First-principles data

monoclinic zinc tin trioxide in C2/m by HSE06@PBE -> calculated lowest direct band-gap energy E_dir 3.207 eV; vs expt.: ZnSnO3 (R-3): band gap 3.7 eV (powder, optical absorption)
stannite-type AZTS, sheared by +1.8% between the [110] and [001] axes by r2SCAN meta-GGA -> calculated lowest direct band-gap energy E_dir 0.530 eV
MoCrO6 in Amm2, -1.5% biaxial strain in the (001) plane by HSE06 hybrid DFT -> calculated lowest direct band-gap energy E_dir 3.412 eV
tetragonal beryllium sulphate in I-4, under uniaxial strain of -3% in the [110] direction by PBE+D3(BJ) -> calculated lowest direct band-gap energy E_dir 7.320 eV